First-principles data

With DFT-LDA, we obtain for Ruddlesden-Popper Sr2SnO4 in I4/mmm, No. 139 a calculated energy band gap of 2.63 eV. Measurements on Sr2SnO4 (Cmce) find an optical gap of 4.6 eV (roughly, at an unstated temperature, by optical absorption).

Calculations on MgNi3O4 in R-3m, No. 166 (biaxially strained by +2.4% in the (11-20) plane, cell otherwise fixed) with PET-OMat-S (machine-learned potential) yield a strain energy of 14.02 meV/atom and an average in-plane stress (σ_xx + σ_yy)/2 (tensile > 0) of 9.515 GPa.

With DFT (PBE), we obtain for GeNbCSn in Pmm2, No. 25 a ΔH_f of 0.51 eV per atom.

With rev-vdW-DF2, we obtain for CdPbO2 in P4mm, No. 99 a density of 8.183 g cm⁻³, a ⟨d_NN⟩ of 2.266 angstrom, an a of 4.261 angstrom, a lattice parameter c of 3.930 angstrom and a mean bond length between the Pb site and its 4 nearest neighbours of 2.407 angstrom.

Calculations on In2NAs in P-4m2, No. 115 with DFT-LDA yield a volume of 20.4 A^3/atom.

Calculations on Ge in Ia-3, No. 206 with r2SCAN meta-GGA (remark: doubtful: it includes the strain energy of another functional's geometry) yield a relative energy ΔE vs. the lonsdaleite-type polymorph of 143.5 meV/atom.

Calculations on LiNbO3 in C2/m (+1.6% uniaxial strain along [100]) with HSE06@PBE yield a calculated lowest direct bandgap of 5.716 eV. In the lab, unstrained LiNbO3 (R3c) shows a smallest direct gap of 4.0 eV (single crystal, 298 K, direct transition).

With DFT-LDA, we obtain for HfVN2 in P4/mmm, No. 123 (ferromagnetically ordered) a net magnetic moment μ of 0.00 μ_B/atom.